r2SCANh predicts that the calcium titanium oxide Ca₂Ti₃O₈ (C2/m) has a theoretical direct gap Eg^dir of 4.35 eV, a ρ_calc of 3.68 g cm⁻³ and an energy above the convex hull of competing phases of 8 meV per atom. HSE06 gives ordered Cd₀.₂Zn₀.₈S (P3m1) a theoretical direct gap Eg^dir of 2.57 eV and a bandgap calculated with spin–orbit coupling (SOC) of 2.54 eV. In experiments on Cd0.2Zn0.8S (alloy, F-43m), the band gap is 3.25 eV (film, 190 nm, optical absorption). HSE06 predicts that HfPtSn intermetallic (F4̄3m) has a theoretical direct gap Eg^dir of 2.47 eV and a bandgap calculated with spin–orbit coupling (SOC) of 1.14 eV. HSE06 predicts that BaMnTeO6 (P312) has a theoretical direct gap Eg^dir of 4.27 eV and a bandgap calculated with spin–orbit coupling (SOC) of 4.25 eV. HSE06 gives the lithium magnesium titanium oxide Li₂MgTiO₄ (I4̄m2) a theoretical direct gap Eg^dir of 3.60 eV, a ρ_calc of 3.52 g cm⁻³ and an energy above the convex hull of competing phases of 30 meV per atom. HSE06 predicts that AgGaSeS (Cc) has a theoretical direct gap Eg^dir of 1.78 eV, a ρ_calc of 5.13 g cm⁻³ and an energy above the convex hull of competing phases of 4 meV per atom. In experiments on AgGaSeS (alloy, I-42d), the band gap is 2.33 eV (nanostructure, UV-vis absorption edge extrapolation). r2SCANh predicts that the aluminum tin oxide Al₂SnO₅ (Cmcm) has a theoretical direct gap Eg^dir of 5.13 eV, a ρ_calc of 4.84 g cm⁻³ and an energy above the convex hull of competing phases of 101 meV per atom. HSE06 gives Zn₂GeTe₄ (I4̄) a theoretical direct gap Eg^dir of 1.22 eV, a ρ_calc of 5.56 g cm⁻³ and an energy above the convex hull of competing phases of 23 meV per atom. HSE06 gives MgCdSe2 (P-4m2) a theoretical direct gap Eg^dir of 2.44 eV, a bandgap calculated with spin–orbit coupling (SOC) of 2.31 eV, a ρ_calc of 4.43 g cm⁻³ and an energy above the convex hull of competing phases of 5 meV per atom. HSE06 gives the cerium platinum antimonide Ce₃Pt₃Sb₄ (I4̄3d) a theoretical direct gap Eg^dir of 0.83 eV. In the lab, it shows a band gap of 0.08 eV. HSE06 gives the strontium lead oxide SrPbO₂ (P2₁/m) a theoretical direct gap Eg^dir of 3.42 eV and a bandgap calculated with spin–orbit coupling (SOC) of 3.12 eV. r²SCAN gives In₂Ge₂O₇ (P2₁) (non-spin-polarized) a theoretical direct gap Eg^dir of 2.65 eV. As measured, In2Ge2O7 (C2/m) has a band gap of 4.43 eV. HSE06 predicts that Na₂SiO₃ (Cmc2₁) has a theoretical direct gap Eg^dir of 6.06 eV. HSE06 gives Na₂CdGe₂S₆ (Cc) a theoretical direct gap Eg^dir of 3.45 eV. HSE06+D3 gives 4H-SnS2 (P63mc) a theoretical direct gap Eg^dir of 2.37 eV, a bandgap calculated with spin–orbit coupling (SOC) of 2.00 eV, a ρ_calc of 4.64 g cm⁻³ and an energy above the convex hull of competing phases of -81 meV per atom. Experiment gives it a band gap of 2.22 eV (4-layer polytype, optical absorption). Experiment gives SnS2 (P-3m1) a smallest direct gap of 2.88 eV (optical measurement). Experiment gives SnS2 (hexagonal, P-3m1) a density of 4.5 g/cm³. HSE06 predicts that the yttrium gallium nitride YGaN₂ (Pna2₁) has a theoretical direct gap Eg^dir of 3.59 eV and a bandgap calculated with spin–orbit coupling (SOC) of 3.59 eV.